Calculated properties

rVV10 run on C (R-3m), sheet, 1 layer finished: workfunction = 4.27 eV; vs measured: C (graphene monolayer, P63/mmc): work function 4.4 eV (monolayer, UPS)
DFT (LDA) run on Ni (Fm-3m), (111) surface, 5.9 Å film finished: workfunction = 5.49 eV; vs measured: work function 5.35 eV (fcc, single crystal, (111) face, photoemission)
DFT (LDA) run on PbSnS2 (Amm2), sheet, 5 layers (remark: doubtful) finished: workfunction = 3.05 eV; vs measured: Sn0.5Pb0.5S (alloy, orthorhombic layered (SnS type), Pnma): work function 4.2 eV (film, (100) face, UPS)
PBE+D3(BJ) run on HgPBr (Cm), sheet, 3 layers (remark: doubtful) finished: workfunction = 3.35 eV
DFT-PBE run on LiNiO2 (I41/amd), (001) surface, 8.3 Å film finished: workfunction = 4.90 eV
HSE03 run on PdSeS (Pca21), (100) surface, 11.4 Å film finished: workfunction = 5.44 eV
DFT (LDA) run on Pd, (311) slab, approx. thickness 10 Å, Fe instead of the outermost Pd finished: workfunction = 4.60 eV
DFT-PBE run on IrAsI (No. 156), two-dimensional (2D) nanosheet, number of layers: 3 (remark: doubtful) finished: workfunction = 4.37 eV
PBE+D3(BJ) run on ReWS4 (No. 6), two-dimensional (2D) nanosheet, number of layers: 2 finished: workfunction = 4.30 eV
DFT-PBE run on PdSe2 (No. 205), (111)-oriented surface, film 7.3 angstroms in thickness finished: workfunction = 5.42 eV; vs measured: PdSe2 (puckered pentagonal layered, Pbca): work function 4.88 eV (film, 20 layers, Kelvin probe force microscopy)
DFT-PBEsol run on trigonal Ti2C (No. 166), (11-20)-oriented surface, film 4.6 angstroms in thickness finished: workfunction = 2.74 eV
DFT-PBE run on Re2N (No. 194), (10-10)-oriented surface, film 7.4 angstroms in thickness finished: workfunction = 5.45 eV
DFT-PBE run on Ge2SSe, neutral S_Ge (next to 1 S and 2 Se) in a sheet, 32-site supercell (remark: doubtful: the k-mesh, or the interpolation on it, may be too coarse) finished: workfunction = 4.22 eV
DFT (LDA) run on Ta2NbAl9 (No. 12), (100)-oriented surface, film 20.4 angstroms in thickness finished: workfunction = 4.52 eV
DFT (LDA) run on Ag2In (No. 160), (11-20)-oriented surface, film 7.6 angstroms in thickness finished: workfunction = 4.39 eV
DFT-PBEsol run on Na2Au3, (100) slab, film thickness ~7 Å finished: workfunction = 4.05 eV